Ag2Mo3Te3O16 (C2): theory against experiment

Band gap. Calculations give 1.90 eV with SG4, 1.58 eV with PBEsol, 1.72 eV with LDA, 4.34 eV with DD-RSH-CAM+SOC, 2.18 eV with r²SCAN, 3.30 eV with HSE06 and 3.52 eV with GW (G₀W₀@r2SCAN). In the lab it is 2.85 eV.

Volume. Calculations give 14.27 Å³/atom with r²SCAN, 13.74 Å³/atom with PBEsol and 14.94 Å³/atom with SevenNet-l3i5 (machine-learned potential). In the lab it is 14.22 Å³/atom (293 K, diffraction).